Simulation summary

Within HSE06, Mg2Cd3Se2Te3 (space group Imm2) (at 2 GPa) is found to have a computed band gap of 2.04 eV. Experiment gives ZnBaAsF (P4/nmm) a bulk modulus of 56 GPa (powder, synchrotron XRD in a diamond anvil cell to 17.5 GPa). Within PBEsol, ZnBaAsF (space group P4/nmm) is found to have a bulk modulus of 56 GPa. Within PBEsol, Zn₃Se₂O (space group Cmc2₁) is found to have a bulk modulus of 84 GPa. Within r2SCAN, IrCu₂Ti (space group Pmm2) is found to have a formation energy of -0.35 eV/atom. In experiments on YGe2 (Cc (tetragonal), I41/amd), the band gap is 0 eV (a metal, no gap). Within HSE06, YGe₂ (space group P6/mmm) is found to have a computed band gap of 0.00 eV. Within optB88-vdW, SrNa₄P₂ (space group R3̄m) is found to have a volume of 23.7 Å³/atom. Nb4Mo (space group I4/m) (+1% biaxial strain in the (001) plane) was studied in PET-OMAD-S (machine-learned potential), where its energy relative to the unstrained cell equals 2.663 meV/atom and its mean in-plane stress, positive in tension equals 2.498 GPa. Within r2SCAN, ordered BaCdZn₀.₅Hg₀.₅Au₂ (space group C222) (remark: without LO-TO splitting) is found to have a highest zone-center phonon frequency of 140 cm-1. Cd₇S₂Te₅ (space group R3m) was studied in PBEsol, where its bulk modulus equals 45 GPa. Within PET-OMat-S (machine-learned potential), Ba₂SiS₄ (barium thiosilicate) (space group P2₁/m) is found to have a shear modulus (Hill average) of 12.96 GPa, a Young's modulus (Hill average) of 33.30 GPa, a Poisson's ratio (Hill average) of 0.284, a longitudinal speed of sound in a polycrystal of 3.444 km/s, a transverse speed of sound in a polycrystal of 1.890 km/s and an elastic Debye temperature of 206.2 K. Within r2SCAN, AuPd₂ (space group I4/mmm) is found to have a volume of 15.8 Å³/atom. Y2H2SOSe2 (space group Pm) was studied in r2SCAN, where its hole mass (harmonic mean over directions) equals 0.831 m_e and its highest zone-centre vibration of the computed cell equals 3715 cm⁻¹.